Calculated properties

B4 magnesium selenide, +1.5% biaxial strain in the (11-20) plane by AM05 -> calculated bandgap 2.55 eV [measured: unstrained MgSe (zinc blende, F-43m): band gap 4.05 eV (300 K)]
Sb2S2Te (R-3m) by DD-RSH-CAM -> calculated bandgap 0.95 eV
As3In6PSb2 (P-4m2) by GGA-PBEsol -> calculated bandgap 0.00 eV
Ga2PoSe4 (I4/m) by LDA+SOC -> calculated bandgap 1.41 eV
RbK2NaBr4 (rubidium potassium sodium bromide) (P2/m), +1.5% biaxial strain in the (001) plane by HSE -> calculated bandgap 5.25 eV
aluminium nitride (Fm-3m), -1.2% biaxial strain in the (001) plane by r2SCANh -> calculated bandgap 6.24 eV [measured: unstrained AlN (phase not stated): band gap 6.2 eV (298 K, second group's measurement, ±0.1 eV, optical absorption)]
Ca3S2SrTe2 (Cmmm), +0.75% biaxial strain in the (001) plane by HSE -> calculated bandgap 2.73 eV
As4IrNiRu2Sr2 (C222), -1.2% biaxial strain in the (010) plane by r²SCAN -> calculated bandgap 0.00 eV
MgZn2O3 (Imm2) by HSE -> calculated bandgap 3.19 eV [measured: MgZn2O3 (alloy, P63mc): band gap 3.99 eV (film, optical transmission)]
C4Si3Ti (Amm2), +2.25% uniaxial strain along [010] by GFN1-xTB (tight binding) -> calculated bandgap 0.95 eV
ZrMn2O6 (zirconium manganese oxide) (P-31m), at 2.5 GPa by r2SCAN0 (remark: not the ground state) -> calculated bandgap 4.61 eV
Li2BeSiSe4 (I-4) by TM -> calculated bandgap 2.64 eV
Ag2BaCl6Ge (R3) by HSE -> calculated bandgap 4.32 eV
CsYSe2 (R3m) by HSE -> calculated bandgap 2.84 eV
CdMg3S2Te2 (Pm), +1.5% biaxial strain in the (001) plane by GLLB-SC -> calculated bandgap 2.24 eV
La2AsTe (R-3m), +1% biaxial strain in the (11-20) plane, other dimensions held by r2SCAN+SOC -> calculated bandgap 0.00 eV